Computed values

Crystal  Symmetry  System  Theory  Remark  Result  lab value
Ca$_{4}$Bi$_{2}$O  I4/mmm  -  MVS  -  calculated energy gap 1.61 eV  -
Cu$_{2}$GeS$_{2}$Te  Imm2  -  r2SCAN+D3(BJ)  -  calculated direct gap E$_{g}$,dir 0.469 eV  -
PbSeS  P2/m  -  GGA-PBEsol  -  heat of formation -0.25 eV/atom  -
Co2Pt2NiAl5  Amm2  +1.2% uniaxial strain along [010]  HSE06  doubtful  largest local spin magnetic moment μ$_{spin}$ 1.350 Bohr magnetons  -
Mg$_{4}$Rh$_{8}$Al$_{3}$Si  Pm$\bar{3}$m  -  OFR2  -  calculated energy gap 0.00 eV  -
Pd$_{2}$S  P6$_{3}$/mmc  -  GGA-PBEsol  -  volume per atom 15.4 Å^3/atom  -
Li$_{2}$SnTe$_{3}$  Imm2  -  vdW-DF-C09  -  volume per atom 32.3 Å^3/atom  -
GeC (germanium carbide)  P6$_{3}$/mmc  -1.2% uniaxial strain along [0001]  GFN1-xTB (tight binding)  doubtful: it relaxed to a cell whose proportions differ from the given one's by over 8%; without LO-TO splitting  top zone-centre optical mode 808 cm⁻¹  -
TaIr2Co  Ama2  -  LDA  -  calculated energy gap 0.00 eV  -
ordered Cd$_{0.75}$Hg$_{0.25}$Te  Fmm2  +1.5% uniaxial strain along [110]  GGA-PBEsol  doubtful: it relaxed to a cell whose proportions differ from the given one's by over 8%  calculated direct gap E$_{g}$,dir 0.222 eV  Cd0.75Hg0.25Te (alloy, F-43m): optical gap 1.03 eV (film, electrodeposited, annealed at 300 C, optical absorption)
Pt6AlIn  P4/mmm  P4/mmm order with 33% unlike pairs  WC  -  calculated energy gap 0.00 eV  -
Zr$_{4}$PtSi$_{4}$  C2/m  -  r²SCAN  -  volume per atom 17.3 Å^3/atom  -
Ni$_{2}$Ru$_{2}$Al$_{5}$Si$_{3}$  Fmm2  -  GGA-PBEsol  -  DOS within ~0.4 eV of E$_{F}$ 0.431 states/eV per atom  -
Co$_{4}$CuAg  P4/mmm  -  EAM (force field)  -  volume per atom 12.4 Å^3/atom  -
Cs$_{2}$CrClBr$_{5}$  I4mm  spins alternating (110) planes  r²SCAN  -  volume per atom 33.5 Å^3/atom  -
Pd20AgAu3  I4/mmm  +0.8% uniaxial strain along [110]  GGA-PBEsol  -  DOS within ~0.4 eV of E$_{F}$ 1.452 states/eV per atom; E$_{strained}$ − E$_{unstrained}$ 0.231 meV atom⁻¹; longitudinal stress in uniaxial tension (+) or compression (−) 0.607 GPa  -
Mn$_{4}$Ga  I4/m  -  GGA-PBEsol  -  volume per atom 11.0 Å^3/atom  -
rhombohedral zinc germanate  -  -3% uniaxial strain along [0001], other dimensions held  r²SCAN  -  lowest zone-center optical phonon frequency (negative if imaginary) 59.82 cm⁻¹  -
Ba$_{2}$Ag$_{2}$Zn$_{4}$GaPb  C2  -0.8% uniaxial strain along [010]  r²SCAN  -  maximum first-shell bond length around gallium 2.630 Å; mean transverse strain ε$_{trans}$ 0.287 %  -
Pb$_{3}$CdSe$_{4}$  Amm2  -  LDA  -  electron band mass 0.12 m_e  -
Sr$_{5}$O$_{4}$Se  C2/m  -  r²SCAN  doubtful  electron band mass 0.57 m_e  -
Sr2CaMgCl8  Cmmm  +2% biaxial strain in the (100) plane  HSE06  -  volume per atom 30.2 Å^3/atom  -
MgCdY6Al4  P4/mmm  -  GGA-PBEsol  -  volume per atom 23.7 Å^3/atom  -
Zr$_{4}$Ti$_{2}$NbBi  Amm2  -  HSE06  -  volume per atom 21.1 Å^3/atom  -
Pb$_{5}$SnTe$_{6}$  C2/m  -  LC-ωPBE  -  calculated energy gap 4.55 eV  -
H$_{8}$As$_{2}$ClF  F$\bar{4}$3m  -  PET-MAD-S 1.6+D3(BJ) (machine-learned potential)  -  volume per atom 11.5 Å^3/atom  -
NbS2  Fmm2  -  rev-vdW-DF2  -  volume per atom 19.4 Å^3/atom  -
Ta2W9Mo  P-3m1  -0.8% biaxial strain in the (11-20) plane  PET-OMAD-S (machine-learned potential)  -  volume per atom 15.8 Å^3/atom  -
RbDyO$_{2}$  R$\bar{3}$m  -  GGA-PBEsol  -  volume per atom 16.8 Å^3/atom  volume 16.96 Å³/atom (diffraction)
BaTiS$_{3}$ (barium titanium sulfide)  P4mm  -  HSE06  -  calculated energy gap 0.42 eV  BaTiS3 (hexagonal room-temperature phase, P63cm): band gap 0.3 eV (300 K, scanning tunnelling spectroscopy)
AgPbSeF  P4/nmm  -1% biaxial strain in the (001) plane  r²SCAN  -  volume per atom 20.1 Å^3/atom  -
CmPt$_{2}$  Fd$\bar{3}$m  -1% uniaxial strain along [111]  r²SCAN  -  magnetic moment 2.35 μB per atom  -